{"compound": "IrSn2", "space_group": "Fm-3m", "system": "at 4 GPa", "method": "DFT-PBEsol", "density of states within about 0.2 eV of the Fermi level [states/eV per atom]": 0.402, "mean Fermi velocity [10⁵ m/s]": 7.973}
{"compound": "rhombohedral ZnMg6S7", "space_group": "R-3m, #166", "system": "+1% uniaxial strain along [0001]", "method": "PET-OMat-S+D3(BJ) (machine-learned potential)", "volume [Å³ per atom]": 17.0}
{"compound": "cubic SrVO3", "space_group": "Pm-3m", "method": "DFT-r2SCAN", "net magnetic moment [μB per atom]": 0.20}
{"compound": "triclinic CrFeF5", "space_group": "P-1, #2", "method": "PBE+U", "formation energy [eV per atom]": -2.83}
{"compound": "hexagonal Fe3GeS4O", "space_group": "P-6m2, #187", "method": "DFT-HSE06", "net magnetic moment [μB per atom]": 1.29}
{"compound": "tetragonal Al4Sr", "space_group": "I4/mmm, #139", "method": "RPBE", "lowest optical phonon at the zone centre (negative if imaginary) [cm⁻¹]": 57.55}
{"compound": "rhombohedral CdSrF4", "space_group": "R-3m, #166", "method": "DFT-PBEsol", "lowest optical phonon at the zone centre (negative if imaginary) [cm⁻¹]": 83.70, "mean electronic relative permittivity": 2.572, "long-wavelength refractive index (mean over directions)": 1.604, "birefringence (extraordinary less ordinary index)": -0.009}
{"compound": "cubic Al3GaN4", "space_group": "P-43m, #215", "system": "at 16 GPa", "experiment": "Al0.75Ga0.25N (alloy, wurtzite, P63mc): band gap = 5.25 eV (film, 300 K, deep-UV photoluminescence)", "method": "DFT (LDA)", "calculated smallest direct gap [eV]": 3.408}